{"formula": "Sn2GeSSe5", "case": "substitutional Sb impurity at the Sn site (Sb(Sn)) (next to 2 S and 4 Se) in a sheet, 1 in 6", "xc": "HSE06", "remark": "doubtful", "ionization energy [eV]": 5.70}
{"formula": "trigonal Ga6P5As", "sg": "P3m1", "case": "neutral H interstitial (H(i)), 48-atom cell, from the pure elements", "xc": "SCAN", "remark": "doubtful: it includes the strain energy of another functional's geometry", "formation energy [eV]": 2.24}
{"formula": "trigonal TaWS3Se", "sg": "P3m1", "xc": "PBE+D3(BJ)", "density of states within about 0.4 eV of the Fermi level [states/eV per atom]": 0.357}
{"formula": "B3 aluminium phosphide", "case": "substitutional Hg impurity at the Al site (Hg(Al)), 1 in 16", "xc": "PBEsol", "remark": "doubtful: it includes the strain energy of another functional's geometry", "substitution energy [eV]": 2.31}
{"formula": "Pb3BaHF7", "sg": "Amm2", "xc": "PBEsol", "remark": "doubtful", "hole mass (harmonic mean over directions) [m_e]": 4.729}
{"formula": "zinc telluride", "xc": "GLLB-SC", "computed band gap [eV]": 1.76, "lab value": "band gap 2.26 eV (cubic, 300 K)"}
{"formula": "orthorhombic NiPt5Ge3Si", "sg": "Amm2", "case": "substitutional Sn impurity at the Ge site (Sn(Ge)) (7-fold site), 1 in 9", "xc": "PBE", "density of states within about 0.4 eV of the Fermi level [states/eV per atom]": 0.395}
{"formula": "rhombohedral GaTiO3", "sg": "R3c", "xc": "SevenNet-0 (machine-learned potential)", "energy of mixing from Ga2O3 and Ti2O3 in the R-3c structure [meV/atom]": 65.39}
{"formula": "trigonal ZnCdMg2O4", "sg": "P3m1", "xc": "LDA", "computed widest gap near the Fermi level [eV]": 0.942, "computed gap between filled and empty levels [eV]": 0.942}
{"formula": "Na6ZnSn2", "sg": "C2/m", "xc": "PET-OMAD-S (machine-learned potential)", "volume [Å³/atom]": 27.8, "lab value": "volume 28.26 Å³/atom (293 K, diffraction)"}
{"formula": "R8 tin(11-20) surface", "case": "18.3 Å film, hydrogen-capped", "xc": "r2SCAN", "remark": "doubtful", "work function [eV]": 4.31}
{"formula": "orthorhombic ordered CuCl0.5Br0.5(010) surface", "sg": "Pmc2_1", "case": "6.6 Å film", "xc": "SevenNet-0 (machine-learned potential)", "surface energy [J/m2]": -0.03}